{"compound": "K2AlO2F", "space_group": "P-3m1", "method": "DFT-PBEsol", "elastic constant C13 [GPa]": 43.74, "elastic constant C33 [GPa]": 226.4, "elastic constant C44 [GPa]": 52.71, "Poisson's ratio ν_H in the Hill approximation": 0.273, "polycrystalline longitudinal sound velocity [km/s]": 6.913, "transverse elastic wave velocity in the polycrystal [km/s]": 3.865}
{"compound": "full-Heusler VMn2Si", "system": "at 7.5 GPa", "method": "r2SCAN+rVV10", "volume per atom [Å3/atom]": 10.7}
{"compound": "PdO2", "space_group": "P63mc", "system": "under biaxial strain of +0.5% in the (0001) plane", "method": "rev-vdW-DF2", "total energy per atom referenced to zero strain [meV/atom]": 0.558, "average in-plane stress (σ_xx + σ_yy)/2 (tensile > 0) [GPa]": 1.695}
{"compound": "GaIn2P3", "space_group": "Imm2", "method": "PET-MAD-S 1.6 (machine-learned potential)", "volume per atom [Å3/atom]": 23.8}
{"compound": "InGaBP3", "space_group": "P3m1", "system": "-3% uniaxial strain along [0001]", "method": "AM05", "volume per atom [Å3/atom]": 18.6}
{"compound": "HfIrCoAl", "space_group": "F-43m", "method": "MN12-SX", "electronic DOS in a window of about ±0.2 eV centered on the Fermi energy [states/eV per atom]": 0.186, "degree of spin polarisation around E_F [%]": 100, "largest local spin magnetic moment μ_spin [μ_B]": 1.590}
{"compound": "Mg3Hf2ZrNi6", "space_group": "Immm", "method": "PET-OMat-S (machine-learned potential)", "heat of formation [eV per atom]": -0.35}
{"compound": "HfGeAs", "space_group": "P4/nmm", "method": "DFT-PBEsol", "ρλ figure of merit for basal-plane transport [10⁻¹⁶ Ω m²]": 10.66, "ρλ figure of merit for c-axis transport [10⁻¹⁶ Ω m²]": 40.88, "Poisson's ratio ν_H in the Hill approximation": 0.239, "polycrystalline longitudinal sound velocity [km/s]": 4.796, "transverse elastic wave velocity in the polycrystal [km/s]": 2.807, "θ_D from elastic constants [K]": 353.4}
{"compound": "B4NP2As", "space_group": "Pm", "method": "GFN1-xTB (tight binding)", "remark": "without LO-TO splitting", "ω_max(Γ) [cm⁻¹]": 857}
{"compound": "reidite (ZrSiO4)", "system": "under biaxial strain of +2.4% in the (001) plane", "method": "DFT (LDA)", "remark": "without LO-TO splitting", "ω_max(Γ) [cm⁻¹]": 843, "observed": "unstrained ZrSiO4 (I41/a): highest zone-centre phonon 887 cm⁻¹ (298 K, Raman)"}
{"compound": "Fr2Li3Cl5", "space_group": "C2/m", "method": "DFT-HSE06", "minimum optical phonon frequency ω_min at the Γ point (imaginary modes negative) [cm⁻¹]": -74.66}
{"compound": "Ga5N4As", "space_group": "Imm2", "method": "DFT-r2SCAN", "minimum optical phonon frequency ω_min at the Γ point (imaginary modes negative) [cm⁻¹]": 83.71}
{"compound": "NiGaO3", "space_group": "P63/mmc", "system": "under biaxial strain of +1% in the (11-20) plane", "method": "HSEsol", "remark": "doubtful", "computed band-gap energy [eV]": 1.80}
{"compound": "Ba4Zn2Sb3P", "space_group": "Cm", "system": "cell parameters taken from Ba4Zn2As3P", "method": "DFT-HSE06", "average nearest-neighbor distance [Å]": 2.831, "average Sb-site bond length (2 nearest neighbors) [Å]": 2.702}
{"compound": "AgTlGeCl6", "space_group": "P312", "method": "DFT-r2SCAN", "heat of formation [eV per atom]": -0.92}
{"compound": "Ti2TaSi6", "space_group": "C222", "method": "WC", "electronic DOS in a window of about ±0.2 eV centered on the Fermi energy [states/eV per atom]": 0.301}